Calculated properties

Task: estimate the r²SCAN result for AgAlO2 (space group P63/mmc).
Answer: κ_lat along the a axis at room temperature from the phonon Boltzmann equation in r2SCAN 44.91 W m-1 K-1, lattice contribution to the thermal conductivity along b at room temperature (Boltzmann transport, r2SCAN meta-GGA) 44.91 W m-1 K-1, lattice contribution to the c-axis thermal conductivity at room temperature from Boltzmann transport theory at the r2SCAN level 38.79 W m-1 K-1, phonon MFP at 50% of cumulative κL at room temperature from the Boltzmann transport equation with r2SCAN 43.3 nm, average lattice thermal conductivity κL at room temperature without isotope scattering (Boltzmann transport equation, r2SCAN) 43.49 W m-1 K-1 and four-phonon scattering rate of heat-carrying phonons normalized to their total rate at room temperature (Boltzmann equation, r2SCAN functional) 12.1 %

Task: estimate the r²SCAN result for Mg2SnSiP4 (space group I-4).
Answer: κ_lat along the a axis at room temperature from the phonon Boltzmann equation in r2SCAN 17.04 W m-1 K-1, lattice contribution to the thermal conductivity along b at room temperature (Boltzmann transport, r2SCAN meta-GGA) 17.04 W m-1 K-1, lattice contribution to the c-axis thermal conductivity at room temperature from Boltzmann transport theory at the r2SCAN level 16.68 W m-1 K-1, phonon MFP at 50% of cumulative κL at room temperature from the Boltzmann transport equation with r2SCAN 225.7 nm, average lattice thermal conductivity κL at room temperature without isotope scattering (Boltzmann transport equation, r2SCAN) 17.75 W m-1 K-1 and four-phonon scattering rate of heat-carrying phonons normalized to their total rate at room temperature (Boltzmann equation, r2SCAN functional) 5.8 %

Q: What does r²SCAN give for monoclinic InTaO4?
A: The κ_lat along the a axis at room temperature from the phonon Boltzmann equation in r2SCAN is 12.71 W m-1 K-1, the lattice contribution to the thermal conductivity along b at room temperature (Boltzmann transport, r2SCAN meta-GGA) is 9.54 W m-1 K-1, the lattice contribution to the c-axis thermal conductivity at room temperature from Boltzmann transport theory at the r2SCAN level is 16.01 W m-1 K-1, the phonon MFP at 50% of cumulative κL at room temperature from the Boltzmann transport equation with r2SCAN is 49.0 nm, the average lattice thermal conductivity κL at room temperature without isotope scattering (Boltzmann transport equation, r2SCAN) is 12.77 W m-1 K-1 and the four-phonon scattering rate of heat-carrying phonons normalized to their total rate at room temperature (Boltzmann equation, r2SCAN functional) is 3.7 %.

Task: estimate the r²SCAN+rVV10 result for Cs4P2Se9 (space group C2/c).
Answer: κ_lat along the a axis at room temperature from the phonon Boltzmann equation in r2SCAN 0.38 W m-1 K-1, lattice contribution to the thermal conductivity along b at room temperature (Boltzmann transport, r2SCAN meta-GGA) 0.29 W m-1 K-1, lattice contribution to the c-axis thermal conductivity at room temperature from Boltzmann transport theory at the r2SCAN level 0.29 W m-1 K-1, phonon MFP at 50% of cumulative κL at room temperature from the Boltzmann transport equation with r2SCAN 5.0 nm, average lattice thermal conductivity κL at room temperature without isotope scattering (Boltzmann transport equation, r2SCAN) 0.32 W m-1 K-1 and four-phonon scattering rate of heat-carrying phonons normalized to their total rate at room temperature (Boltzmann equation, r2SCAN functional) 20.4 %

Q: What does r²SCAN+rVV10 give for SiAsS (space group P-1)?
A: The κ_lat along the a axis at room temperature from the phonon Boltzmann equation in r2SCAN is 7.30 W m-1 K-1, the lattice contribution to the thermal conductivity along b at room temperature (Boltzmann transport, r2SCAN meta-GGA) is 19.38 W m-1 K-1, the lattice contribution to the c-axis thermal conductivity at room temperature from Boltzmann transport theory at the r2SCAN level is 4.46 W m-1 K-1, the phonon MFP at 50% of cumulative κL at room temperature from the Boltzmann transport equation with r2SCAN is 59.7 nm, the average lattice thermal conductivity κL at room temperature without isotope scattering (Boltzmann transport equation, r2SCAN) is 9.45 W m-1 K-1 and the four-phonon scattering rate of heat-carrying phonons normalized to their total rate at room temperature (Boltzmann equation, r2SCAN functional) is 10.9 %.

Task: estimate the r²SCAN+rVV10 result for GeSeS (space group P21/c).
Answer: κ_lat along the a axis at room temperature from the phonon Boltzmann equation in r2SCAN 1.15 W m-1 K-1, lattice contribution to the thermal conductivity along b at room temperature (Boltzmann transport, r2SCAN meta-GGA) 2.28 W m-1 K-1, lattice contribution to the c-axis thermal conductivity at room temperature from Boltzmann transport theory at the r2SCAN level 4.10 W m-1 K-1, phonon MFP at 50% of cumulative κL at room temperature from the Boltzmann transport equation with r2SCAN 28.8 nm, average lattice thermal conductivity κL at room temperature without isotope scattering (Boltzmann transport equation, r2SCAN) 2.56 W m-1 K-1 and four-phonon scattering rate of heat-carrying phonons normalized to their total rate at room temperature (Boltzmann equation, r2SCAN functional) 11.5 %

Q: What does r²SCAN give for SrGa2N2 (space group R-3m)?
A: The κ_lat along the a axis at room temperature from the phonon Boltzmann equation in r2SCAN is 14.41 W m-1 K-1, the lattice contribution to the thermal conductivity along b at room temperature (Boltzmann transport, r2SCAN meta-GGA) is 14.41 W m-1 K-1, the lattice contribution to the c-axis thermal conductivity at room temperature from Boltzmann transport theory at the r2SCAN level is 15.89 W m-1 K-1, the phonon MFP at 50% of cumulative κL at room temperature from the Boltzmann transport equation with r2SCAN is 35.4 nm, the average lattice thermal conductivity κL at room temperature without isotope scattering (Boltzmann transport equation, r2SCAN) is 15.28 W m-1 K-1 and the four-phonon scattering rate of heat-carrying phonons normalized to their total rate at room temperature (Boltzmann equation, r2SCAN functional) is 5.4 %.

Q: What does r²SCAN give for Sn7GeO16 (space group Immm)?
A: The κ_lat along the a axis at room temperature from the phonon Boltzmann equation in r2SCAN is 25.40 W m-1 K-1, the lattice contribution to the thermal conductivity along b at room temperature (Boltzmann transport, r2SCAN meta-GGA) is 24.66 W m-1 K-1, the lattice contribution to the c-axis thermal conductivity at room temperature from Boltzmann transport theory at the r2SCAN level is 29.01 W m-1 K-1, the phonon MFP at 50% of cumulative κL at room temperature from the Boltzmann transport equation with r2SCAN is 74.6 nm, the average lattice thermal conductivity κL at room temperature without isotope scattering (Boltzmann transport equation, r2SCAN) is 27.40 W m-1 K-1 and the four-phonon scattering rate of heat-carrying phonons normalized to their total rate at room temperature (Boltzmann equation, r2SCAN functional) is 3.0 %.

Q: What does r²SCAN give for Zn2SnO4 (space group Pnma)?
A: The κ_lat along the a axis at room temperature from the phonon Boltzmann equation in r2SCAN is 4.38 W m-1 K-1, the lattice contribution to the thermal conductivity along b at room temperature (Boltzmann transport, r2SCAN meta-GGA) is 6.69 W m-1 K-1, the lattice contribution to the c-axis thermal conductivity at room temperature from Boltzmann transport theory at the r2SCAN level is 7.56 W m-1 K-1, the phonon MFP at 50% of cumulative κL at room temperature from the Boltzmann transport equation with r2SCAN is 38.0 nm, the average lattice thermal conductivity κL at room temperature without isotope scattering (Boltzmann transport equation, r2SCAN) is 6.41 W m-1 K-1 and the four-phonon scattering rate of heat-carrying phonons normalized to their total rate at room temperature (Boltzmann equation, r2SCAN functional) is 10.8 %.

Task: estimate the r²SCAN+rVV10 result for β-HfMo2O8 (space group C2/c).
Answer: κ_lat along the a axis at room temperature from the phonon Boltzmann equation in r2SCAN 2.59 W m-1 K-1, lattice contribution to the thermal conductivity along b at room temperature (Boltzmann transport, r2SCAN meta-GGA) 2.02 W m-1 K-1, lattice contribution to the c-axis thermal conductivity at room temperature from Boltzmann transport theory at the r2SCAN level 2.73 W m-1 K-1, phonon MFP at 50% of cumulative κL at room temperature from the Boltzmann transport equation with r2SCAN 13.3 nm, average lattice thermal conductivity κL at room temperature without isotope scattering (Boltzmann transport equation, r2SCAN) 2.57 W m-1 K-1 and four-phonon scattering rate of heat-carrying phonons normalized to their total rate at room temperature (Boltzmann equation, r2SCAN functional) 18.7 %

Task: estimate the r²SCAN result for Ag2Ga2SeS3 (space group C2).
Answer: κ_lat along the a axis at room temperature from the phonon Boltzmann equation in r2SCAN 0.79 W m-1 K-1, lattice contribution to the thermal conductivity along b at room temperature (Boltzmann transport, r2SCAN meta-GGA) 0.80 W m-1 K-1, lattice contribution to the c-axis thermal conductivity at room temperature from Boltzmann transport theory at the r2SCAN level 0.85 W m-1 K-1, phonon MFP at 50% of cumulative κL at room temperature from the Boltzmann transport equation with r2SCAN 8.3 nm, average lattice thermal conductivity κL at room temperature without isotope scattering (Boltzmann transport equation, r2SCAN) 0.80 W m-1 K-1 and four-phonon scattering rate of heat-carrying phonons normalized to their total rate at room temperature (Boltzmann equation, r2SCAN functional) 27.0 %

Q: What does r²SCAN give for Y2Se2S (space group Immm)?
A: The κ_lat along the a axis at room temperature from the phonon Boltzmann equation in r2SCAN is 10.01 W m-1 K-1, the lattice contribution to the thermal conductivity along b at room temperature (Boltzmann transport, r2SCAN meta-GGA) is 8.43 W m-1 K-1, the lattice contribution to the c-axis thermal conductivity at room temperature from Boltzmann transport theory at the r2SCAN level is 4.32 W m-1 K-1, the phonon MFP at 50% of cumulative κL at room temperature from the Boltzmann transport equation with r2SCAN is 40.4 nm, the average lattice thermal conductivity κL at room temperature without isotope scattering (Boltzmann transport equation, r2SCAN) is 7.70 W m-1 K-1 and the four-phonon scattering rate of heat-carrying phonons normalized to their total rate at room temperature (Boltzmann equation, r2SCAN functional) is 7.3 %.

Task: estimate the r²SCAN result for KMgAsO4 (space group R-3).
Answer: κ_lat along the a axis at room temperature from the phonon Boltzmann equation in r2SCAN 5.13 W m-1 K-1, lattice contribution to the thermal conductivity along b at room temperature (Boltzmann transport, r2SCAN meta-GGA) 5.13 W m-1 K-1, lattice contribution to the c-axis thermal conductivity at room temperature from Boltzmann transport theory at the r2SCAN level 2.45 W m-1 K-1, phonon MFP at 50% of cumulative κL at room temperature from the Boltzmann transport equation with r2SCAN 48.2 nm, average lattice thermal conductivity κL at room temperature without isotope scattering (Boltzmann transport equation, r2SCAN) 4.26 W m-1 K-1 and four-phonon scattering rate of heat-carrying phonons normalized to their total rate at room temperature (Boltzmann equation, r2SCAN functional) 9.4 %

Task: estimate the r²SCAN result for Cd4Se3S (space group R3m).
Answer: κ_lat along the a axis at room temperature from the phonon Boltzmann equation in r2SCAN 6.02 W m-1 K-1, lattice contribution to the thermal conductivity along b at room temperature (Boltzmann transport, r2SCAN meta-GGA) 6.02 W m-1 K-1, lattice contribution to the c-axis thermal conductivity at room temperature from Boltzmann transport theory at the r2SCAN level 6.11 W m-1 K-1, phonon MFP at 50% of cumulative κL at room temperature from the Boltzmann transport equation with r2SCAN 130.5 nm, average lattice thermal conductivity κL at room temperature without isotope scattering (Boltzmann transport equation, r2SCAN) 6.17 W m-1 K-1 and four-phonon scattering rate of heat-carrying phonons normalized to their total rate at room temperature (Boltzmann equation, r2SCAN functional) 38.0 %

Task: estimate the r²SCAN result for Ca5Si2N6 (space group C2/c).
Answer: κ_lat along the a axis at room temperature from the phonon Boltzmann equation in r2SCAN 2.87 W m-1 K-1, lattice contribution to the thermal conductivity along b at room temperature (Boltzmann transport, r2SCAN meta-GGA) 2.22 W m-1 K-1, lattice contribution to the c-axis thermal conductivity at room temperature from Boltzmann transport theory at the r2SCAN level 2.24 W m-1 K-1, phonon MFP at 50% of cumulative κL at room temperature from the Boltzmann transport equation with r2SCAN 4.2 nm, average lattice thermal conductivity κL at room temperature without isotope scattering (Boltzmann transport equation, r2SCAN) 2.45 W m-1 K-1 and four-phonon scattering rate of heat-carrying phonons normalized to their total rate at room temperature (Boltzmann equation, r2SCAN functional) 18.7 %

Task: estimate the r²SCAN result for AgAlTe2 (space group I-42d).
Answer: κ_lat along the a axis at room temperature from the phonon Boltzmann equation in r2SCAN 1.66 W m-1 K-1, lattice contribution to the thermal conductivity along b at room temperature (Boltzmann transport, r2SCAN meta-GGA) 1.66 W m-1 K-1, lattice contribution to the c-axis thermal conductivity at room temperature from Boltzmann transport theory at the r2SCAN level 1.58 W m-1 K-1, phonon MFP at 50% of cumulative κL at room temperature from the Boltzmann transport equation with r2SCAN 67.5 nm, average lattice thermal conductivity κL at room temperature without isotope scattering (Boltzmann transport equation, r2SCAN) 1.64 W m-1 K-1 and four-phonon scattering rate of heat-carrying phonons normalized to their total rate at room temperature (Boltzmann equation, r2SCAN functional) 24.0 %

Task: estimate the r²SCAN+D4 result for GeS2 (space group P42/nmc).
Answer: κ_lat along the a axis at room temperature from the phonon Boltzmann equation in r2SCAN 38.86 W m-1 K-1, lattice contribution to the thermal conductivity along b at room temperature (Boltzmann transport, r2SCAN meta-GGA) 38.86 W m-1 K-1, lattice contribution to the c-axis thermal conductivity at room temperature from Boltzmann transport theory at the r2SCAN level 1.13 W m-1 K-1, four-phonon scattering rate of heat-carrying phonons normalized to their total rate at room temperature (Boltzmann equation, r2SCAN functional) 9.0 %, phonon MFP at 50% of cumulative κL at room temperature from the Boltzmann transport equation with r2SCAN 55.9 nm and average lattice thermal conductivity κL at room temperature without isotope scattering (Boltzmann transport equation, r2SCAN) 27.77 W m-1 K-1

Task: estimate the r²SCAN+rVV10 result for rhombohedral Al4C3 (space group R-3m).
Answer: κ_lat along the a axis at room temperature from the phonon Boltzmann equation in r2SCAN 29.50 W m-1 K-1, lattice contribution to the thermal conductivity along b at room temperature (Boltzmann transport, r2SCAN meta-GGA) 29.50 W m-1 K-1, lattice contribution to the c-axis thermal conductivity at room temperature from Boltzmann transport theory at the r2SCAN level 28.79 W m-1 K-1, phonon MFP at 50% of cumulative κL at room temperature from the Boltzmann transport equation with r2SCAN 56.3 nm, average lattice thermal conductivity κL at room temperature without isotope scattering (Boltzmann transport equation, r2SCAN) 29.32 W m-1 K-1 and four-phonon scattering rate of heat-carrying phonons normalized to their total rate at room temperature (Boltzmann equation, r2SCAN functional) 4.0 %

Q: What does r²SCAN+rVV10 give for LiGe3SbTe5 (space group R3m)?
A: The κ_lat along the a axis at room temperature from the phonon Boltzmann equation in r2SCAN is 1.26 W m-1 K-1, the lattice contribution to the thermal conductivity along b at room temperature (Boltzmann transport, r2SCAN meta-GGA) is 1.26 W m-1 K-1, the lattice contribution to the c-axis thermal conductivity at room temperature from Boltzmann transport theory at the r2SCAN level is 0.48 W m-1 K-1, the phonon MFP at 50% of cumulative κL at room temperature from the Boltzmann transport equation with r2SCAN is 6.8 nm, the average lattice thermal conductivity κL at room temperature without isotope scattering (Boltzmann transport equation, r2SCAN) is 1.01 W m-1 K-1 and the four-phonon scattering rate of heat-carrying phonons normalized to their total rate at room temperature (Boltzmann equation, r2SCAN functional) is 15.0 %.

Q: What does r²SCAN+rVV10 give for Sr2Bi2Te5 (space group P-3m1)?
A: The κ_lat along the a axis at room temperature from the phonon Boltzmann equation in r2SCAN is 2.15 W m-1 K-1, the lattice contribution to the thermal conductivity along b at room temperature (Boltzmann transport, r2SCAN meta-GGA) is 2.15 W m-1 K-1, the lattice contribution to the c-axis thermal conductivity at room temperature from Boltzmann transport theory at the r2SCAN level is 0.80 W m-1 K-1, the phonon MFP at 50% of cumulative κL at room temperature from the Boltzmann transport equation with r2SCAN is 20.1 nm, the average lattice thermal conductivity κL at room temperature without isotope scattering (Boltzmann transport equation, r2SCAN) is 1.71 W m-1 K-1 and the four-phonon scattering rate of heat-carrying phonons normalized to their total rate at room temperature (Boltzmann equation, r2SCAN functional) is 8.5 %.

Task: estimate the r²SCAN result for Ba3Ga4O9 (space group P-1).
Answer: κ_lat along the a axis at room temperature from the phonon Boltzmann equation in r2SCAN 1.40 W m-1 K-1, lattice contribution to the thermal conductivity along b at room temperature (Boltzmann transport, r2SCAN meta-GGA) 1.51 W m-1 K-1, lattice contribution to the c-axis thermal conductivity at room temperature from Boltzmann transport theory at the r2SCAN level 1.57 W m-1 K-1, phonon MFP at 50% of cumulative κL at room temperature from the Boltzmann transport equation with r2SCAN 22.3 nm, average lattice thermal conductivity κL at room temperature without isotope scattering (Boltzmann transport equation, r2SCAN) 1.51 W m-1 K-1 and four-phonon scattering rate of heat-carrying phonons normalized to their total rate at room temperature (Boltzmann equation, r2SCAN functional) 25.6 %

Q: What does r²SCAN give for BaRuTeO6 (space group P312) (remark: without scattering by spins)?
A: The κ_lat along the a axis at room temperature from the phonon Boltzmann equation in r2SCAN is 6.45 W m-1 K-1, the lattice contribution to the thermal conductivity along b at room temperature (Boltzmann transport, r2SCAN meta-GGA) is 6.45 W m-1 K-1, the lattice contribution to the c-axis thermal conductivity at room temperature from Boltzmann transport theory at the r2SCAN level is 3.26 W m-1 K-1, the average lattice thermal conductivity κL at room temperature without isotope scattering (Boltzmann transport equation, r2SCAN) is 5.44 W m-1 K-1 and the lattice thermal conductivity along the most conductive direction at room temperature (BTE, r2SCAN) is 6.45 W m-1 K-1.

Q: What does r²SCAN give for CsPrS2 (space group R-3m)?
A: The κ_lat along the a axis at room temperature from the phonon Boltzmann equation in r2SCAN is 3.32 W m-1 K-1, the lattice contribution to the thermal conductivity along b at room temperature (Boltzmann transport, r2SCAN meta-GGA) is 3.32 W m-1 K-1, the lattice contribution to the c-axis thermal conductivity at room temperature from Boltzmann transport theory at the r2SCAN level is 2.15 W m-1 K-1, the phonon MFP at 50% of cumulative κL at room temperature from the Boltzmann transport equation with r2SCAN is 19.6 nm, the average lattice thermal conductivity κL at room temperature without isotope scattering (Boltzmann transport equation, r2SCAN) is 2.94 W m-1 K-1 and the four-phonon scattering rate of heat-carrying phonons normalized to their total rate at room temperature (Boltzmann equation, r2SCAN functional) is 11.9 %.

Q: What does r²SCAN give for chalcopyrite AgInSe2?
A: The κ_lat along the a axis at room temperature from the phonon Boltzmann equation in r2SCAN is 0.80 W m-1 K-1, the lattice contribution to the thermal conductivity along b at room temperature (Boltzmann transport, r2SCAN meta-GGA) is 0.80 W m-1 K-1, the lattice contribution to the c-axis thermal conductivity at room temperature from Boltzmann transport theory at the r2SCAN level is 0.84 W m-1 K-1, the phonon MFP at 50% of cumulative κL at room temperature from the Boltzmann transport equation with r2SCAN is 24.3 nm, the average lattice thermal conductivity κL at room temperature without isotope scattering (Boltzmann transport equation, r2SCAN) is 0.82 W m-1 K-1 and the four-phonon scattering rate of heat-carrying phonons normalized to their total rate at room temperature (Boltzmann equation, r2SCAN functional) is 40.9 %.
Measurements on AgInSe2 (I-42d) find a thermal conductivity of 3 W/(m K) (chalcopyrite, 300 K) and a thermal conductivity of 0.99 W/(m K) (polycrystal, 300 K).